SevenNet-l3i5 (machine-learned potential) gives Ni3Mo (P63/mmc, no. 194) a volume per atom of 11.9 Å³/atom. In experiments on Ni3Mo (Pmmn), the volume is 11.90 Å³/atom (diffraction).